Compound & Space group & Case & Functional & Theoretical min. direct gap [eV] & measured \\
\hline
AlBAs2 & R3m & +1.5% uniaxial strain along [0001] & DFT-LDA & 0.628 & - \\
demicheleite-(I) (bismuth sulfide iodide) & - & - & HSE06 hybrid DFT & 2.469 & smallest direct gap 1.63 eV (room-temperature photoluminescence peak) \\
trigonal SiGe & P3m1 & at a pressure of 4 GPa & GW (G₀W₀@PBE) & 1.264 & - \\
cinnabar (HgS) & P3221 & -2.25% biaxial strain in the (10-10) plane & GW (G₀W₀@PBE) & 1.892 & unstrained HgS (α (cinnabar, hexagonal), P3121): band gap 2.0 eV \\